First-principles data

| formula | space group | system | functional | remark | result | observed |
|---|---|---|---|---|---|---|
| Sc3CoCu2 | P4/mmm | - | DFT-PBEsol | - | B_0 106 GPa | - |
| La4BiTe7 | P-4m2 | neutral La vacancy (next to 9 Te), 24-atom cell | v2-sregTM | - | density of states within about 0.4 eV of the Fermi energy 0.392 states/eV per atom | - |
| Sc3In2Se6 | - | (010) film, about 12 Å thick (on the ordered crystal's own axes) | DFT-PBEsol | - | a-axis length 6.658 Å; b-axis length 7.429 Å; mean NN distance 2.659 Å; distance between the outermost atomic planes 9.978 Å | - |
| NbOBrI2 | C2 | neutral I vacancy (site 1 of 2), 30-atom cell | r2SCAN+D3(BJ) | - | total magnetic moment per cell 1 μB | - |
| Y4Ag2InGa | R-3m | - | optPBE-vdW | - | density of states within about 0.4 eV of the Fermi energy 0.787 states/eV per atom | - |
| ErTiGe | P4/nmm | - | LDA+U | - | volume per atom 20.3 Å³ per atom | volume = 20.07 Å³/atom (diffraction) |
| La3Ni7Cu2(100) | C2/m | 8.2 Å film | DFT-PBEsol | - | vacuum work function 3.52 eV | - |
| Co3Ge2(10-11) | R-3m | 4.2 Å film | DFT-r2SCAN | doubtful | vacuum work function 4.64 eV | - |
| Ag2HgSiSe3Te(010) | Cm | 8.3 Å film | DFT-PBEsol | - | valence band maximum below the vacuum level 5.66 eV | - |
| Ti2VAu | P42/mmc | Zr substituting for Ti, 1 in 16 | DFT-PBEsol | - | density of states within about 0.4 eV of the Fermi energy 1.020 states/eV per atom | - |
| La2Ag2O5(100) | C2/m | 18.4 Å film | AM05 | - | vacuum work function 4.85 eV | - |
| MgCd2Zn4S7 | Cm | S-site As (site 6 of 7), 1 in 14 | DFT-PBEsol | - | calculated largest E_g near the Fermi energy 1.091 eV; calculated gap between the highest occupied and lowest unoccupied levels 0.000 eV | - |
| Rb2MgZnF6 | P4/mmm | neutral interstitial Mg, 30-atom cell, from the pure elements | DFT-PBEsol | - | energy of formation 1.42 eV | - |
| Zr2VCu3 | R-3m | - | DFT-PBEsol | - | longitudinal acoustic velocity (polycrystalline average) 5.183 km/s; transverse sound velocity v_t of the polycrystalline aggregate 2.628 km/s; Debye temperature (elastic) 355.7 K | - |
| Ga2AlBAs4(010) | Cm | 9.6 Å film | r2SCAN+rVV10 | - | EA 4.36 eV | - |
| Sr2B2S5 | P1 | neutral Sr vacancy (10-fold site), 36-atom cell, from the pure elements | DFT-r2SCAN | doubtful | energy of formation 7.55 eV | - |
| Sc2ZrCoCu2Al3(010) | Amm2 | 22.6 Å film | HISS | - | calculated band gap 0.00 eV | - |
| Sc2O2ClBr | Pmm2 | sheet, 3 layers | HSE06+D3 | - | mean NN distance 2.245 Å; distance between the outermost atomic planes 23.02 Å; average interlayer distance d 8.680 Å | - |
| Hg3Zn5S8 | Pm | Zn-site Al (site 4 of 5), 1 in 10 | r2SCAN+D3(BJ) | - | calculated largest E_g near the Fermi energy 1.139 eV; calculated gap between the highest occupied and lowest unoccupied levels 0.000 eV | - |
| Mg8Ni5PdCu2 | P2/m | - | DFT-r2SCAN | - | density of states within about 0.4 eV of the Fermi energy 0.469 states/eV per atom; ΔE_mix vs. R-3m Mg4Pd3Cu and R-3m Mg4Ni3Cu 4.804 meV per atom | - |
| Cs2NaMnH6 | P-3m1 | neutral Na vacancy, 60-atom cell | DFT-r2SCAN | - | total magnetic moment per cell 13 μB; largest on-site spin moment 2.173 μB | - |
| MnFe2Al3 | P4/mmm | - | DFT-HSE06 | - | density of states within about 0.2 eV of the Fermi energy 0.413 states/eV per atom; spin polarisation near the Fermi level -5.70 %; largest on-site spin moment 3.386 μB | - |
| ZrMoGe(010) | Pnma | 5.3 Å film | DFT-HSE06 | - | density of states within about 0.2 eV of the Fermi energy 0.674 states/eV per atom | - |
| Hf6GeAs2 | P31m | Nb substituting for Hf (12-fold site), 1 in 18 | DFT (LDA) | doubtful: it includes the strain energy of another functional's geometry | substitutional energy 0.44 eV | - |
| BaZnP(010) | C2/m | 12.5 Å film | DFT-PBEsol | - | specific surface energy 0.73 J/m2 | - |
| Pb7S5Se2 | P-1 | Pb-site Al (site 1 of 4), 1 in 14 | DFT-r2SCAN | - | calculated largest E_g near the Fermi energy 0.895 eV; calculated gap between the highest occupied and lowest unoccupied levels 0.000 eV | - |
| Au3Ag2 | I4/mmm | - | DFT-HSE06 | doubtful | density of states within about 0.2 eV of the Fermi energy 0.197 states/eV per atom | - |
| Fe4Co3 | I4/mmm | (101) surface, 8.3 Å film | optPBE-vdW | doubtful: it includes the strain energy of another functional's geometry | specific surface energy 2.67 J/m2 | - |
| Mn4GeS8 | F-43m | - | SevenNet-0 (machine-learned potential) | - | volume per atom 18.4 Å³ per atom | - |
| Zr4NbC2N3 | R3m | Sn substituting for Zr (site 2 of 4), 6.25% Sn | DFT-PBEsol | doubtful: the cells may differ in a second way, such as a distortion that only some of them made, so their differences needn't come from the stated change | density of states within about 0.4 eV of the Fermi energy 0.283 states/eV per atom | - |
| LaAg3Zn2 | P63/mmc | Zr substituting for La, 1 in 6 | DFT-r2SCAN | - | a-axis length 4.554 Å; lattice parameter c 13.13 Å; mean dopant-site bond length (CN = 14) 3.139 Å; atomic volume change ΔΩ/Ω_0 -3.011 % | - |
| IrZnIn2(0001) | P6_3/mmc | 8.6 Å film | DFT-PBEsol | - | specific surface energy 1.01 J/m2 | - |